Simulation summary

## AlSb [F-43m], (110) surface, 10.9 Å film
r²SCAN results
remark: doubtful: it includes the strain energy of another functional's geometry
surface formation energy: 0.66 J/m^2

## BiSbSeTe$_{2}$ [R3m]
PBE+D3(BJ) results
cell parameter a: 4.247 Å
c-axis lattice parameter: 29.23 Å

## MgCd$_{2}$Te$_{3}$ [Cm]
HSE06@PBE results
computed VBM–CBM gap: 2.02 eV

## β-MoGe$_{2}$ (001) surface [I4/mmm], 8.2 Å film
PBE+rVV10L results
vacuum work function: 4.44 eV

## CsCl-type SrCd
revPBE results
atomic volume: 35.3 Å^3/atom
measured: volume 32.07 Å³/atom (diffraction)

## Sb$_{2}$S$_{3}$ [R$\bar{3}$m], sheet, 1 layer
PBE+D3(BJ) results
mean nearest-neighbour (NN) spacing: 2.703 Å
distance between the outermost atomic planes: 6.511 Å
cell parameter a: 3.865 Å

## TiSeTe [R3m]
LDA results
remark: doubtful: it includes the strain energy of another functional's geometry
ΔE$_{f}$: -0.82 eV/atom

## GaAl$_{2}$P$_{2}$As [Cm]
PBE0@PBE results
computed VBM–CBM gap: 2.83 eV